Simulation summary

| Crystal | Space group | System | Functional | Remark | Result | measured |
|---|---|---|---|---|---|---|
| BaSn2S5 | Pccn | on the r2SCAN+rVV10 structure | B3LYP | - | calculated smallest direct gap 2.86 eV | - |
| RuO2 | Pa-3 | - | rVV10 | - | bulk modulus K 272 GPa | bulk modulus 399 GPa (cubic Pa-3) |
| CaMn2O4 | Pbcm, No. 57 | - | r²SCAN+U | in its own antiferromagnetic order | net spin moment 0.0 μ_B/atom | - |
| K2FeGe3Se8 | P21 | - | rev-vdW-DF2 | - | calculated electronic band gap 0.0 eV | band gap 1.95 eV (monoclinic) |
| CrF2 | P21/c | - | optB88-vdW | - | lattice constant a 3.631 angstrom; b lattice parameter 4.645 angstrom; unit-cell parameter c 5.506 angstrom; β angle 121.29 deg | a = 3.505 Å (diffraction cell quoted from ICSD 31827, on the paper's own axes) |
| L12 ScAl3 | Pm-3m | - | BLYP | - | elastic constant C33 158 GPa; elastic constant C44 50.9 GPa; elastic constant C66 50.9 GPa | - |
| rock-salt thulium monotelluride | - | 4f electrons treated as valence | PBEsol+U | - | lattice constant a 6.272 angstrom | a = 6.366 Å (X-ray diffraction) |
| melilite-type Sr2CdGe2OS6 | - | - | optB88-vdW | - | formation energy from the elements -1.3 eV/atom | - |
| Mn5Si3-type Zr5Si3 | - | - | optB86b-vdW | - | vL 6.47 km/s; transverse sound velocity 3.79 km/s; Debye temp. 468 K | Debye temperature 434 K (calorimetric, low-temperature specific heat) |
| ZrPt | Cmcm, No. 63 | - | DFT-r2SCAN | - | cohesive energy per atom 6.89 eV/atom | - |
| ZrTe3O8 | Ia-3, No. 206 | - | DFT-PBEsol | - | lattice constant a 11.269 angstrom | a = 11.308 Å (293 K, diffraction) |
| Heusler Pd2HfAl | Fm-3m | - | BLYP | - | formation energy from the elements -0.8 eV/atom | - |
| A-type cerium(III) oxide | - | - | DFT-r2SCAN | - | formation energy from the elements -3.6 eV/atom | formation enthalpy -435 kcal/mol (La2O3 type, 298 K) |
| YAB (YAB) | R32, No. 155 | - | r²SCANh | - | Debye temp. 799 K | Debye temperature 820 K (calorimetric, approximate, from specific heat at 1.5-25 K) |
| calcite-type iron borate | - | - | DFT (LDA) | - | net spin moment 0.2 μ_B/atom | - |
| Sb2O5 (antimony pentoxide) | C2/c, No. 15 | - | r²SCAN+D3 | - | V/N 11 Å3/atom | volume 11.37 Å³/atom (diffraction) |
| type-I clathrate K4Si23 | - | - | vdW-DF2 | - | V/N 22 Å3/atom | volume 20.24 Å³/atom (diffraction) |
| lorandite (TlAsS2) | - | after r2SCAN+rVV10 structural relaxation | DFT-HSE06 | - | calculated electronic band gap 2.2 eV | band gap 1.8 eV (lorandite) |
| rock-salt sodium fluoride | Fm-3m, No. 225 | - | r²SCAN+D4 | - | bulk modulus K 55 GPa | bulk modulus 48.3 GPa (adiabatic) |
| triclinic silver dimolybdate | - | - | r²SCANh | of the electrons alone, at long wavelengths | index of refraction 2.20; n_max − n_min 0.187 | - |
| CsGdHgSe3 | Cmcm, No. 63 | - | vdW-DF3-opt2 | - | lattice constant a 4.277 angstrom; b lattice parameter 15.764 angstrom; unit-cell parameter c 11.071 angstrom | a = 4.276, b = 15.877, c = 11.114 Å (153 K, diffraction, on the paper's own axes) |
| RbAg2SbS4 | P3_221, No. 154 | after r2SCAN+rVV10 structural relaxation | CAM-B3LYP | - | calculated smallest direct gap 4.51 eV | - |
| Ti2InC | P6_3/mmc, No. 194 | - | BEEF-vdW | - | G (polycrystalline average) 97.2 GPa; polycrystalline elastic modulus E 232 GPa; Poisson's ratio of a randomly oriented polycrystal 0.192; elastic constant C11 279 GPa; elastic constant C12 63.7 GPa; elastic constant C13 51.7 GPa | - |
| alpha-ThC2 | C2/c | - | vdW-DF-cx | - | V/N 15 Å3/atom | volume 14.69 Å³/atom (diffraction) |
| Li(H2SeO3)(HSeO3) (lithium trihydrogen selenite) | Pc, No. 7 | - | HSE06+D3 | - | V/N 10 Å3/atom | volume 10.77 Å³/atom (diffraction) |
| KNbO3 | Pm-3m | - | DFT-PBEsol | - | lattice constant a 3.987 angstrom | a = 4.02 Å (E2_1 (perovskite type), listed as cubic, diffraction) |
| 1T-zirconium diselenide | P-3m1, No. 164 | - | DFT-PBE | - | lattice constant a 3.799 angstrom; unit-cell parameter c 6.911 angstrom | a = 3.771, c = 6.129 Å |
| Sr2Nb2O7 (strontium pyroniobate) | Cmc2_1, No. 36 | - | r²SCAN0 | - | formation energy from the elements -3.2 eV/atom | - |
| PtHg | P4/mmm | - | LAK | - | V/N 19 Å3/atom | volume 16.88 Å³/atom (diffraction) |
| FeCr2O4 | Fd-3m | - | rVV10 | - | bulk modulus K 180 GPa | bulk modulus 203.3 GPa (chromite, spinel, single crystal, 298 K, adiabatic) |
| rhombohedral boron carbide | - | - | DFT-r2SCAN | - | bulk modulus K 233 GPa | bulk modulus 240 GPa (ceramic, 298 K, sample density 2514 kg/m3, ultrasonic) |
| Na5Al3F14 | P4/mnc, No. 128 | - | RPBE | - | formation energy from the elements -3.1 eV/atom | formation enthalpy -3.57 eV/atom (298 K, thermochemical tables) |